DFT results

Task: estimate the PBEsol result for Hg-1223 (HgBa2Ca2Cu3O8) (+1.5% biaxial strain in the (100) plane, other dimensions held).
Answer: DOS within ~0.4 eV of EF 0.148 states/eV per atom, strain energy per atom 3.706 meV/atom and average in-plane stress (tensile positive) 2.903 GPa

Task: estimate the r2SCAN result for monoclinic HfW2Ti5C8 [C2/m, No. 12] (+1.12% shear strain between [010] and [001]).
Answer: DOS within ~0.4 eV of EF 0.247 states/eV per atom, strain energy per atom 0.904 meV/atom and shearing stress 2.460 GPa

Q: What does PBEsol give for Co4NiSi10 [I4/m] (-0.75% biaxial strain in the (001) plane)?
A: The DOS within ~0.4 eV of EF is 0.279 states/eV per atom, the strain energy per atom is 0.952 meV/atom and the average in-plane stress (tensile positive) is -1.638 GPa.

Task: estimate the PBE result for SnCdS2 [P4mm] (at 2 GPa) (remark: doubtful).
Answer: DOS within ~0.4 eV of EF 0.163 states/eV per atom

Task: estimate the PBEsol result for tetragonal Co4NiSn10 [I4/mmm, No. 139].
Answer: DOS within ~0.4 eV of EF 0.465 states/eV per atom

Measurements on Sr3Fe2O5Br2 (I4/mmm) find an ordered moment of 4.08 μB (for Fe, 4 K, neutron powder diffraction).
Q: What does PBE give for tetragonal Sr3Fe2O5Br2 [I4/mmm, No. 139]?
A: The DOS within ~0.4 eV of EF is 0.284 states/eV per atom, the DOS spin polarization near EF is -26.36 % and the maximum local spin moment is 3.599 μB.

Q: What does PBE+D3(BJ) give for orthorhombic WMo2ReSe8 [Pmm2, No. 25]?
A: The DOS within ~0.4 eV of EF is 0.227 states/eV per atom.

Q: What does LDA give for CdCu5O6 [P3m1] (at 8 GPa)?
A: The DOS within ~0.4 eV of EF is 0.922 states/eV per atom and the maximum local spin moment is 0.000 μB.

Task: estimate the r2SCAN result for monoclinic W3Zr4MoSi8 [Pm, No. 6].
Answer: DOS within ~0.4 eV of EF 0.493 states/eV per atom

Task: estimate the PBEsol result for monoclinic Ta2Nb5C7 [C2/m, No. 12].
Answer: DOS within ~0.4 eV of EF 0.348 states/eV per atom

Q: What does LDA give for orthorhombic WCrO4 [Immm, No. 71] (+4.5% shear strain between [001] and [010])?
A: The DOS within ~0.4 eV of EF is 0.215 states/eV per atom and the maximum local spin moment is 2.510 μB.

Q: What does r2SCAN give for hexagonal RuMo3N4 [P6_3mc, No. 186] (at 5 GPa)?
A: The DOS within ~0.4 eV of EF is 0.335 states/eV per atom.